Computed values

ordered W$_{0.5}$Mo$_{0.5}$O$_{3}$ in No. 7, neutral O vacancy (site 1 of 6), 32-atom cell, from the pure elements by r2SCAN meta-GGA => E$_{form}$ 4.35 eV
PbAu$_{2}$Na$_{2}$Ge in No. 8 by PET-OMat-S (machine-learned potential) => bulk modulus 40 GPa
Al$_{5}$GaTi$_{6}$ in No. 12 by r2SCAN+SOC => DOS within ~0.4 eV of E$_{F}$ 0.764 states/eV per atom
TiNi2Al in Fm-3m, (110) surface, 8.3 Å film by r2SCAN meta-GGA => work function φ 4.29 eV
TiPt8 in I4/mmm, neutral Pt vacancy (next to 10 Pt and 2 Ti), 27-atom cell, Pt-rich by PET-OMat-S (machine-learned potential) => E$_{form}$ 1.18 eV
β-Li3PO4 in Pmn21, S substituting for O (site 2 of 3), 1 in 16 by HSE06@PBE => calculated widest DOS gap near the Fermi level E$_{F}$ 6.356 eV, calculated E$_{LUMO}$ − E$_{HOMO}$ 6.356 eV; vs experimental value: undoped Li3PO4 (γ, Pnma): band gap 8.0 eV (single crystal)
zircon-type ScAsO$_{4}$ in No. 141 by DFT-LDA => volume 11.2 A^3/atom
Hf$_{2}$CrCN$_{2}$ in No. 156 by r2SCAN meta-GGA => DOS within ~0.4 eV of E$_{F}$ 0.161 states/eV per atom, degree of spin polarisation around E$_{F}$ -55.54 %, largest on-site spin moment 2.014 Bohr magnetons
Si$_{2}$CGe(11$\bar{2}$0) in No. 156, 3.4 Å film by GGA-PBE (remark: doubtful: it includes the strain energy of another functional's geometry) => surface energy per unit area 0.42 J m-2
Bi$_{3}$SbS$_{2}$Te$_{4}$ in No. 8 by SevenNet-0+D3(BJ) (machine-learned potential) => lowest zone-center optical phonon frequency (negative if imaginary) 30.62 cm^-1
Ba$_{3}$Ge$_{2}$(100) in No. 96, 12.5 Å film by GGA-PBEsol => average distance from each atom to its closest neighbor 3.014 Å, z$_{max}$ − z$_{min}$ of the slab's atomic positions 11.98 Å, smallest interatomic separation 2.536 Å
zircon-type LuPO4 in I41/amd by GGA-PBEsol => cell length a 6.796 Å, cell length c 5.952 Å; vs experimental value: a = 6.792, c = 5.954 Å (zircon)
wurtzite CdTe(10$\bar{1}$0) in No. 186, 4.0 Å film by GGA-PBE => average distance from each atom to its closest neighbor 2.796 Å, z$_{max}$ − z$_{min}$ of the slab's atomic positions 2.079 Å, smallest interatomic separation 2.796 Å
AlPN$_{2}$ in No. 12, ultrathin sheet, 2 layers by PBE0@PBE => calculated band gap 3.30 eV
AlGaInAs$_{3}$ in No. 156, Si replacing Al, 25% Si by WC => calculated E$_{LUMO}$ − E$_{HOMO}$ 0.000 eV
ordered Ta$_{0.25}$Nb$_{0.75}$N in No. 25 by PET-OMat-S (machine-learned potential) => Voigt–Reuss–Hill shear modulus 216.9 GPa, VRH-averaged elastic modulus E 532.2 GPa, VRH Poisson's ratio 0.227, polycrystalline P-wave velocity 7.967 km/s, isotropic aggregate V$_{S}$ 4.737 km/s, Debye temperature Θ$_{D}$ from the average sound velocity 700.6 K
MoW$_{2}$GeSi$_{5}$ in No. 107, neutral Si vacancy (site 2 of 5), 36-atom cell by GGA-PBEsol => average outward movement of the atoms coordinating the defect site -0.034 Å, largest atomic shift in the host crystal 0.146 Å
ThCr2Si2-type Rh$_{2}$BaAs$_{2}$(101), 11.5 Å film by GGA-PBE => work function φ 4.02 eV
TiO$_{2}$ in No. 5 by GGA-PBEsol => cell length a 8.643 Å, unit-cell parameter b 13.57 Å, cell length c 5.527 Å
Cu$_{3}$BrI$_{2}$ in No. 44 by GGA-PBE => heat of formation -0.27 eV per atom
Pb2SSe in P4/nmm, (100) surface, 6.4 Å film by r2SCAN meta-GGA => calculated minimum direct band gap 1.183 eV; vs experimental value: bulk PbS0.5Se0.5 (alloy, Fm-3m): band gap 0.33 eV (300 K)
HfSiC$_{2}$ in No. 156, Ga replacing Si (site 2 of 2), 1 in 8 by GGA-PBEsol (remark: doubtful: the moment doesn't fit the electron count, so bands are partly filled on this k-mesh) => M$_{tot}$ per cell 0.504 Bohr magnetons, largest on-site spin moment 0.087 Bohr magnetons
Ga$_{3}$Ta(100) in No. 139, 5.7 Å film by PET-OMat-S (machine-learned potential) => surface energy per unit area 1.48 J m-2
ordered In$_{0.5}$Ga$_{0.5}$N(010) in No. 26, 5.9 Å film by GGA-PBE => E$_{vac}$ − E$_{VBM}$ 5.14 eV